{"formula": "SiGe", "sg": "Ama2", "case": "(100) surface, 9.8 Å film, hydrogen-capped", "xc": "WC", "ionization energy [eV]": 4.37}
{"formula": "Pb2SSe (1 0 0)", "sg": "P4/nmm, No. 129", "case": "6.4 Å film", "xc": "WC", "ionization energy [eV]": 4.50}
{"formula": "In2PBr (1 0 0)", "sg": "Pmn21, No. 31", "case": "8.3 Å film", "xc": "PBEsol+D3(BJ)", "ionization energy [eV]": 4.73}
{"formula": "CdHgSSe", "sg": "R3m", "case": "(11-20) surface, 8.5 Å film", "xc": "revPBE+D3(BJ)", "ionization energy [eV]": 5.60}
{"formula": "Cs2LiVS4 (1 0 0)", "sg": "Fddd, No. 70", "case": "5.8 Å film", "xc": "GGA-PBEsol", "ionization energy [eV]": 3.66}
{"formula": "yttrium(III) oxide (Y2O3)", "sg": "R-3c, No. 167", "case": "(0001) surface, 5.1 Å film", "xc": "optB86b-vdW", "ionization energy [eV]": 3.54}
{"formula": "Ga4Se3S", "case": "substitutional cadmium impurity at the gallium site (site 4 of 4) in a sheet, 1 in 16", "xc": "SCAN", "remark": "doubtful", "ionization energy [eV]": 5.94}
{"formula": "rutile-type silicon dioxide (1 0 0)", "case": "12.7 Å film", "xc": "r²SCAN+D3(BJ)", "ionization energy [eV]": 9.04, "observed": "SiO2 (amorphous): ionisation energy 9.4 eV"}
{"formula": "romarchite (stannous oxide)", "case": "2D sheet, 1 layer", "xc": "DFT-LDA", "ionization energy [eV]": 5.62, "observed": "SnO (P4/nmm): ionisation energy 4.65 eV (film, p-type, measured in air, photoelectron spectroscopy in air)"}
{"formula": "La2SO6 (0 0 1)", "sg": "C2/c, No. 15", "case": "11.9 Å film", "xc": "GGA-PBEsol", "ionization energy [eV]": 4.91}
{"formula": "In4GaAs5", "sg": "Imm2", "case": "(010) surface, 10.8 Å film", "xc": "GGA-PBE", "ionization energy [eV]": 4.86}
{"formula": "PbSnBr4", "sg": "C2/m, No. 12", "case": "2D sheet, 2 layers", "xc": "rev-vdW-DF2", "ionization energy [eV]": 6.65}
{"formula": "BiSbSeTe2", "sg": "R3m, No. 160", "case": "2D sheet, 3 layers", "xc": "DFT-LDA", "remark": "doubtful", "ionization energy [eV]": 5.01}
{"formula": "Cu2SnS3", "sg": "Cc", "case": "(010) surface, 17.4 Å film", "xc": "PBE+D3(BJ)", "ionization energy [eV]": 4.91, "observed": "Cu2SnS3 (Cc): ionisation energy 5.18 eV (powder, photoemission yield spectroscopy)"}
{"formula": "SnSi3", "sg": "P-3m1", "case": "(10-10) surface, 3.5 Å film, hydrogen-capped", "xc": "revTPSS", "ionization energy [eV]": 4.76}
{"formula": "aluminium phosphide (AlP)", "sg": "R-3m, No. 166", "case": "(0001) surface, 6.6 Å film", "xc": "GGA-PBEsol", "ionization energy [eV]": 5.64}
{"formula": "beta-gallium monosulfide", "case": "2D sheet, 3 layers", "xc": "GGA-PBE", "ionization energy [eV]": 5.80, "observed": "GaS (P63/mmc): ionisation energy 6.5 eV"}
{"formula": "YSc2N3 (0 0 1)", "sg": "Immm, No. 71", "case": "19.5 Å film", "xc": "r²SCAN", "ionization energy [eV]": 3.71}
{"formula": "K3GaP2 (1 1 0)", "sg": "C2/c, No. 15", "case": "21.8 Å film", "xc": "GGA-PBE", "ionization energy [eV]": 3.49}
{"formula": "HfSiC2 (11-20)", "sg": "R3m, No. 160", "case": "8.2 Å film", "xc": "GGA-PBE", "ionization energy [eV]": 3.76}
{"formula": "hafnium zirconate (HfZrO4)", "sg": "Cmmm, No. 65", "case": "(0 1 0) surface, 13.8 Å film", "xc": "WC", "ionization energy [eV]": 7.28}
{"formula": "Ga6AsP2Sb3", "sg": "P31m", "case": "(10-10) surface, 6.2 Å film", "xc": "GGA-PBE", "ionization energy [eV]": 5.03}
{"formula": "Sn2SiC (11-20)", "sg": "R3m, No. 160", "case": "3.8 Å film", "xc": "r²SCAN", "ionization energy [eV]": 4.61}
{"formula": "In2GaN3 (1 0 0)", "sg": "Cmc21, No. 36", "case": "15.6 Å film", "xc": "DFT-LDA", "ionization energy [eV]": 5.44}